[PBEsol] Ca-Mg-Li compound CaMgLi in I4mm, No. 107: N(E) within ~0.2 eV of E_F = 0.673 states/eV per atom, average Fermi velocity = 4.648 10⁵ m/s, polycrystalline shear modulus in the Voigt-Reuss-Hill approximation = 13.15 GPa, Young's modulus (Voigt–Reuss–Hill average) = 32.95 GPa, elastic stiffness c11 = 31.87 GPa, elastic stiffness c12 = 17.08 GPa
[HSE06] BrCl3Li4 in Pm-3m, No. 221, -1.2% biaxial strain in the (001) plane: mean atomic volume = 17.5 Å^3/atom
[r2SCAN] cubic NZr, -1.5% biaxial strain in the (111) plane: calculated energy gap = 0.00 eV [expt.: unstrained NZr (Fm-3m): band gap 0 eV (a metal, no gap)]
[r2SCAN] As2SbZn in Cm, No. 8, on the lattice of SnSbAs2 (remark: doubtful: it relaxed to a cell whose proportions differ from the given one's by over 8%): N(E) within ~0.2 eV of E_F = 0.432 states/eV per atom, average Fermi velocity = 4.521 10⁵ m/s
[CAM-B3LYP] Sr2LaTaO6 in R-3, on the lattice of Ca2LaTaO6: calculated energy gap = 8.64 eV
[r2SCAN] C2Ge3Sn in P3m1, No. 156, -1.6% biaxial strain in the (0001) plane: N(E) within ~0.2 eV of E_F = 0.134 states/eV per atom, ΔE vs. the undeformed cell = 6.449 meV per atom, direction-averaged in-plane stress σ_ip (positive for tension) = -3.870 GPa
[r2SCAN] Nb-V-Al compound NbV2Al3 in C2/m, No. 12: E_form = -0.30 eV/atom
[PBEsol] Cu-Ag compound CuAg in Pmmn, No. 59: N(E) within ~0.2 eV of E_F = 0.298 states/eV per atom, average Fermi velocity = 9.675 10⁵ m/s, polycrystalline shear modulus in the Voigt-Reuss-Hill approximation = 34.71 GPa, Young's modulus (Voigt–Reuss–Hill average) = 95.99 GPa, directionally averaged bare plasma frequency = 8.634 eV, ρ_0λ averaged over transport directions = 7.780 10⁻¹⁶ Ω m²
[PBEsol] ScPtP in F-43m: polycrystalline shear modulus in the Voigt-Reuss-Hill approximation = 48.96 GPa, Young's modulus (Voigt–Reuss–Hill average) = 131.8 GPa, elastic stiffness c11 = 188.3 GPa, elastic stiffness c12 = 120.0 GPa, elastic stiffness c44 = 62.32 GPa
[HSE06] AlB3N4 in P-4m2, No. 115: calculated lowest direct bandgap = 4.819 eV
[WC] Ti-Fe-Ni-Al compound TiFeNiAl in F-43m, No. 216, +1.5% biaxial strain in the (001) plane: N(E) within ~0.2 eV of E_F = 0.764 states/eV per atom, average Fermi velocity = 2.640 10⁵ m/s, spin polarisation near the Fermi level = 5.25 %, highest spin magnetic moment among all atomic sites = 0.404 Bohr magnetons
[HSE06] Ta-Ni-Al compound Ta4NiAl in I422, No. 97: calculated energy gap = 0.00 eV